At the optB88-vdW level, rock-salt InAs (Fm-3m) (-3% uniaxial strain along [110]) shows a theoretical electronic band gap of 0.00 eV. Experimentally, unstrained InAs (zincblende, F-43m) has a band gap of 0.35 eV (298 K, direct).
At the DFT-PBEsol level, Ca2Al2S5 (#46) shows a bulk modulus B0 of 66 GPa.
According to AM05, SrPtGe3 (#42) has an average DOS within approximately ±0.4 eV of the Fermi level of 0.311 states/eV per atom.
At the DFT-PBEsol level, EuFCl (P4/nmm) shows a maximum local spin moment of 6.787 μB.
According to DFT-r2SCAN, In3AlP2As2 (#160) (remark: doubtful) has a c-axis lattice thermal conductivity at 300 K of 15.96 W/(m·K).
At the DFT (LDA) level, Mg2Cd2SSe3 (P3m1) (+1% biaxial strain in the (11-20) plane) shows an E(ε) − E(0) of 1.216 meV atom⁻¹ and an average of the two in-plane principal stresses (tension taken as positive) of 0.756 GPa.
At the DFT-PBEsol level, ordered Mo0.75W0.25Se3 (#2) (remark: without LO-TO splitting) shows a top zone-centre optical mode of 284 cm-1.
According to DFT-PBEsol, NiPt2Au9 (#12) has an average DOS within approximately ±0.4 eV of the Fermi level of 0.533 states/eV per atom, a Voigt–Reuss–Hill shear modulus of 34.50 GPa, a VRH Young's modulus of 97.72 GPa, a largest normal-mode wavenumber at the simulation cell's Brillouin-zone center of 185.0 cm-1, an excess enthalpy over a mechanical mixture of R-3m PtAu3 and R-3m NiAu3 of 2.206 meV atom⁻¹ and a ν (Hill average) of 0.416.
According to PET-OMat-S+D3(BJ) (machine-learned potential), stannite Cu2HgGeTe4 (#121) has a bulk modulus B0 of 52 GPa.
At the rMS-RPBEl level, zinc-blende gallium(III) nitride (#216) ((110) biaxial strain, ε = -3%) shows an average volume per atom of 11.0 Å³ per atom. Experimentally, unstrained GaN (P63mc) has a volume of 11.52 Å³/atom (diffraction).
According to vdW-DF2, Pb4HgS2Se3 (R3m) has an average volume per atom of 39.2 Å³ per atom.
At the DFT-PBEsol level, ZrSi2 (P6422) shows an average DOS within approximately ±0.2 eV of the Fermi level of 0.439 states/eV per atom.